As measured, ZnAs2 (P21/c) has a band gap of 0.92 eV. r2SCANh gives zinc diarsenide [#14] a calculated lowest direct bandgap of 0.97 eV.

As measured, LiCoO2 (R-3m) has a volume of 8.06 Å³/atom (diffraction). DFT (r2SCAN) predicts that layered lithium cobalt dioxide has an atomic volume of 8.0 Å³/atom.

Experiment gives LiTaO3 (R3c) a Debye temperature of 527.6 K (trigonal, 298 K, from elastic constants, Hill average of single-crystal elastic constants). hybrid DFT (HSE06) gives ferroelectric lithium metatantalate a Debye temp. of 533 K.

LAK gives lacunar spinel GaNb4S8 a Nb spin magnetic moment m_s of 0.72 μB.

r2SCANh gives tetragonal spinel LiZnNbO4 [P4322] a calculated band gap of 4.36 eV.

In the lab, Cd12Ge17B8O58 (phase not stated) shows a band gap of 4.27 eV (powder). G₀W₀@HSE06 predicts that Cd12Ge17B8O58 [P-4] (on the r2SCAN structure) has a calculated band gap of 5.00 eV.

HSE06+D3 gives orthorhombic YFeO3 [Pnma] (remark: in its own antiferromagnetic order) a net magnetization of 0.00 μ_B/atom.

Experiment gives CsGeB3O7 (Pna21) a band gap of 5.76 eV. G0W0 and the Bethe-Salpeter equation, for the lowest exciton, which may be dark or indirect predicts that CsGeB3O7 [Pna21] (on the r2SCAN structure) has a calculated E_g^opt of 7.02 eV.

Experiment gives In2Te3 (F-43m) a volume of 35.18 Å³/atom (diffraction). vdW-DF-cx predicts that In2Te3 [Imm2] has an atomic volume of 35.2 Å³/atom.

As measured, CuN3 (I41/a) has a band gap of 4.17 eV. DD-r2SCANH with spin-orbit coupling predicts that cuprous azide [#88] (on the r2SCAN structure) has a calculated lowest direct bandgap of 2.68 eV.

Experiment gives ZnSiAs2 (I-42d) a = 5.61, c = 10.88 Å (chalcopyrite, 298 K). hybrid DFT (HSE06) predicts that chalcopyrite ZnSiAs2 [I-42d] has a lattice parameter a of 5.632 Å and a unit-cell edge length c of 10.927 Å.

rev-vdW-DF2 predicts that ruthenia [#136] has a net magnetization of 0.00 μ_B/atom.

B3LYP gives barium gadolinium niobate [#87] a calculated lowest direct bandgap of 4.89 eV.

Measurements on Tb4GaSbS9 (Aea2) find a = 13.53, b = 13.85, c = 14.05 Å (293 K, diffraction, on the paper's own axes). MS2 gives Tb4GaSbS9 [Aea2] a lattice parameter a of 13.474 Å, a unit cell dimension b of 13.774 Å and a unit-cell edge length c of 14.085 Å.

Experiment gives CaCO3 (Pnma) a = 5.742, b = 4.961, c = 7.97 Å (diffraction, on the paper's own axes). r2SCANh gives aragonite calcium carbonate a lattice parameter a of 5.689 Å, a unit cell dimension b of 4.946 Å and a unit-cell edge length c of 7.935 Å.

PBE0 gives Na2Te [Fm-3m] (on the r2SCAN+rVV10 structure) a calculated band gap of 3.57 eV.

optB88-vdW gives Ba2SmInTe5 [#36] a ΔH_f of -1.38 eV/atom.

In the lab, W10O29 (P2/m) shows a volume of 13.67 Å³/atom (diffraction). DFT (r2SCAN) predicts that Magnéli phase W10O29 has an atomic volume of 13.8 Å³/atom.

hybrid DFT (HSE06) predicts that orthorhombic diruthenium trisilicide has a ΔH_f of -0.81 eV/atom.

r2SCAN+D3 predicts that CeIr2 [Fd-3m] has a ΔH_f of -0.81 eV/atom.

hybrid DFT (HSE06) gives In4(P2S6)3 [#14] a calculated lowest direct bandgap of 2.57 eV.

Measurements on Na2SiO3 (Cmc21) find a volume of 12.58 Å³/atom (diffraction). revPBE+D3 predicts that disodium metasilicate [#36] has an atomic volume of 12.8 Å³/atom.

DFT-PBEsol gives chalcopyrite manganese germanium phosphide a ΔH_f of -0.02 eV/atom.

OFR2 predicts that Fe3Al2Si4 [Cmcm] has a net magnetization of 0.00 μ_B/atom.